First-principles data

With GGA-PBEsol, we obtain for BaCa2SeO6 in R-3 an electron band mass of 0.64 m₀.
Calculations on Br$_{4}$GeK$_{2}$ in C2/m with r²SCAN (remark: doubtful) yield an electron band mass of 0.60 m₀.
With r²SCAN+rVV10, we obtain for Br$_{4}$ClILu$_{2}$ in P1 (using the In$_{2}$IClBr$_{4}$ cell parameters) a calculated E$_{g}$ of 3.75 eV.
With TM, we obtain for Ti4O in Pm-3m a D(E) averaged from about 0.2 eV below to about 0.2 eV above E$_{F}$ of 0.744 states/eV per atom.
Calculations on CaSe$_{3}$ in Cmcm with TM yield a formation enthalpy of -0.90 eV per atom.
With LDA, we obtain for MgPb$_{2}$SnTe$_{4}$ in C2/m (remark: doubtful: the gap is so narrow that the bands may be inverted) a hole conductivity effective mass (directional harmonic mean) of 0.118 m₀.
With r²SCAN+SOC, we obtain for BMg$_{2}$ in P$\bar{3}$m1 a formation enthalpy of -0.07 eV per atom.
With GGA-PBEsol, we obtain for AgSi$_{3}$Sr in I4mm (+2.4% (110) biaxial strain) (remark: without LO-TO splitting) a highest Γ-point phonon frequency of 343 cm⁻¹.
With HSE, we obtain for Cd$_{2}$CsP$_{2}$Rb in P4mm (+0.8% (001) biaxial strain) an a of 4.577 angstrom, a lattice parameter c of 8.443 angstrom, a density of 4.742 g/cc, a mean nearest-neighbour distance of 3.004 angstrom, a min. P–1NN distance of 2.735 angstrom and a longest P–neighbour distance in the first coordination sphere of 2.749 angstrom.
Calculations on CoNi$_{2}$Sc$_{3}$ in P4/mmm with GGA-PBEsol yield a density of 5.739 g/cc, a mean nearest-neighbour distance of 2.683 angstrom, an a of 3.106 angstrom, a lattice parameter c of 9.332 angstrom and a Ni-site bond length averaged over the 14 nearest neighbours of 2.874 angstrom.
Calculations on Cd$_{3}$MgS$_{2}$Te$_{2}$ in R3m with optB86b-vdW (remark: doubtful: it includes the strain energy of another functional's geometry) yield a formation enthalpy of -0.64 eV per atom.
With r²SCAN+rVV10, we obtain for PtSe$_{8}$Ta$_{2}$W in P3m1 (remark: without LO-TO splitting) a highest Γ-point phonon frequency of 293 cm⁻¹.
With GGA-PBEsol, we obtain for Cd$_{3}$Se$_{3}$TeZn in Cm (+0.75% [100] uniaxial strain) an E(ε) − E(0) of 0.236 meV/atom and a longitudinal stress in uniaxial tension (+) or compression (−) of 0.361 GPa.
Calculations on TiIr in P4/mmm with MS-B86bl (remark: doubtful: it includes the strain energy of another functional's geometry) yield a formation enthalpy of -0.89 eV per atom.
With HSE06+D3, we obtain for Cl$_{6}$NS$_{2}$Sb in Immm (remark: without LO-TO splitting) a highest Γ-point phonon frequency of 1581 cm⁻¹.
Calculations on F$_{5}$InK$_{2}$ in P4/mmm with r²SCAN+D3(BJ)-ATM (remark: without LO-TO splitting) yield a highest Γ-point phonon frequency of 586 cm⁻¹.
Calculations on ScHOSe in P21/m with r²SCAN yield a softest optical mode frequency at q = 0 (negative if unstable) of 103.0 cm⁻¹, a ⟨ε$_{∞}$⟩ of 6.325 and a directionally averaged long-wavelength refractive index of 2.515.
Calculations on B$_{2}$SbSc$_{4}$Te in P$\bar{6}$m2 (using the Sc$_{4}$C$_{2}$SbTe cell parameters) with r²SCAN yield a calculated E$_{g}$ of 0.00 eV.
Calculations on NbVW$_{2}$ in P4/mmm with LDA yield a D(E) averaged from about 0.2 eV below to about 0.2 eV above E$_{F}$ of 0.652 states/eV per atom and an average v$_{F}$ of 6.572 10⁵ m/s.
With HSE, we obtain for KLaS$_{2}$ in R$\bar{3}$m (+3% strain along the [1$\bar{1}$00] axis, no transverse cell relaxation) a calculated E$_{g}$ of 3.54 eV. When KLaS2 (R-3m) is measured, the band gap is 3.82 eV (doped, band edge in photoluminescence excitation).
Calculations on BaH$_{8}$PdPtSr in Cm with MACE-MPA-0 (machine-learned potential) yield a formation enthalpy of -0.53 eV per atom.
Calculations on I$_{3}$Mg$_{3}$P in Pm with HSE03 yield a calculated smallest valence-to-conduction band gap at the same k-point of 3.011 eV.
Calculations on Ga$_{2}$LaZr$_{2}$ in I4/mmm with GGA-PBEsol yield a formation enthalpy of -0.45 eV per atom.
Calculations on CaMgSi in P6$_{3}$mc with HSE yield a calculated E$_{g}$ of 0.00 eV. When CaMgSi (Pnma) is measured, the band gap is 0.26 eV (photoemission).
Calculations on Cl$_{6}$GeRbSc in P312 with LDA yield a formation enthalpy of -1.85 eV per atom.
Calculations on CaCl$_{6}$GeNa$_{2}$ in R3 (P = 2 GPa) with r²SCAN yield a cell volume per atom of 24.2 A^3/atom.
With PET-OMAD-S (machine-learned potential), we obtain for Au$_{2}$GeTe$_{4}$Zn in I$\bar{4}$ a cell volume per atom of 29.5 A^3/atom.
With r²SCAN, we obtain for GaIn$_{3}$Se$_{2}$Y$_{4}$ in Pm a D(E) averaged from about 0.4 eV below to about 0.4 eV above E$_{F}$ of 0.223 states/eV per atom, an ω$_{max}$(Γ) of the simulation cell of 228.7 cm⁻¹ and an alloy formation enthalpy from the R$\bar{3}$m parent compounds Y$_{2}$Ga$_{2}$Se and Y$_{2}$In$_{2}$Se of 9.565 meV/atom.
Calculations on Ag$_{2}$BPt$_{6}$ in Fm$\bar{3}$m with PET-MAD-S 1.6 (machine-learned potential) yield a cell volume per atom of 15.1 A^3/atom.
Calculations on Pb$_{3}$SSnTe$_{3}$ in R3m (+2% [0001] uniaxial strain) with AM05 yield an E(ε) − E(0) of 1.634 meV/atom and a longitudinal stress in uniaxial tension (+) or compression (−) of 0.839 GPa.
Calculations on F$_{6}$NiSn in R$\bar{3}$ (P = 10 GPa) with HSE yield a calculated E$_{g}$ of 5.44 eV.
With DD-RSH-CAM, we obtain for Lu$_{2}$O$_{5}$Zr in C2/c a calculated smallest valence-to-conduction band gap at the same k-point of 7.581 eV.